First-principles data

Li2ZnGeO4 [Pc, No. 7], N replacing O (site 3 of 4), x_N = 12.5% by HSE06@PBE (remark: doubtful) -> calculated largest spacing between adjacent energy levels near the Fermi level 2.182 eV
zinc-blende AlP [F-43m, No. 216], neutral Al vacancy, 54-atom supercell by PBE (remark: doubtful: the moment doesn't fit the electron count, so bands are partly filled on this k-mesh) -> calculated largest spacing between adjacent energy levels near the Fermi level 1.153 eV, calculated E_gap (HOMO-LUMO) 0.000 eV; vs experiment: undoped AlP (zincblende, F-43m): band gap 2.43 eV (300 K, indirect)
willemite-II Si3N4 [I-43d, No. 220], neutral native N interstitial, 28-atom supercell by HSE06@PBE -> calculated largest spacing between adjacent energy levels near the Fermi level 2.153 eV, calculated E_gap (HOMO-LUMO) 1.475 eV, total spin moment m_s of the cell 1 μ_B, highest spin moment of any atom 0.182 μ_B; vs experiment: undoped Si3N4 (c (cubic), Fd-3m): band gap 4.8 eV
4H-ZnS [P63mc], Ga substituting for Zn (site 2 of 2), under +1.6% of biaxial strain in the (0001) plane, 1 in 16 by HSEsol (remark: doubtful: differences from other cells or methods may come from unequal k-meshes, smearings or other settings) -> calculated largest spacing between adjacent energy levels near the Fermi level 2.280 eV; vs experiment: undoped ZnS (4H, P63mc): band gap 3.85 eV
WMoSe2S2 [P3m1], Bi substituting for S (site 2 of 4), 1 in 12 by r2SCAN+rVV10 (remark: doubtful: the moment doesn't fit the electron count, so bands are partly filled on this k-mesh) -> calculated largest spacing between adjacent energy levels near the Fermi level 0.264 eV, calculated E_gap (HOMO-LUMO) 0.000 eV; vs experiment: WMoSe2S2 (alloy, P63/mmc): optical gap 1.74 eV (nanostructure, UV-Vis absorbance)
Sn3GeO8 [Cmmm, No. 65] by HSE06@PBE -> calculated largest spacing between adjacent energy levels near the Fermi level 2.398 eV, calculated E_gap (HOMO-LUMO) 2.398 eV
Pb6Zn2S3Se5 [Pm] by PBEsol -> calculated largest spacing between adjacent energy levels near the Fermi level 0.498 eV, calculated E_gap (HOMO-LUMO) 0.498 eV
BiSb3SeTe5, neutral Te vacancy (site 2 of 5) in a sheet, 20-atom supercell by LDA -> calculated largest spacing between adjacent energy levels near the Fermi level 0.311 eV, calculated E_gap (HOMO-LUMO) 0.311 eV
Ge2SiN4 [Cc, No. 9] by PBE -> calculated largest spacing between adjacent energy levels near the Fermi level 2.675 eV, calculated E_gap (HOMO-LUMO) 2.675 eV
MgZn3F8 [Immm, No. 71], neutral Zn vacancy (site 1 of 2), 36-atom supercell by r2SCAN -> calculated largest spacing between adjacent energy levels near the Fermi level 5.212 eV, calculated E_gap (HOMO-LUMO) 0.000 eV
CdZnS2 [P3m1, No. 156], Al replacing Zn, on 1 of 9 sublattice sites by LDA -> calculated largest spacing between adjacent energy levels near the Fermi level 1.068 eV, calculated E_gap (HOMO-LUMO) 0.000 eV
InGaZnO4 [R3m, No. 160], N replacing O (next to 3 In and 1 Zn), x_N = 6.25% by PBEsol -> calculated largest spacing between adjacent energy levels near the Fermi level 0.905 eV, calculated E_gap (HOMO-LUMO) 0.000 eV; vs experiment: undoped InGaZnO4 (R-3m): band gap 3.5 eV (single crystal)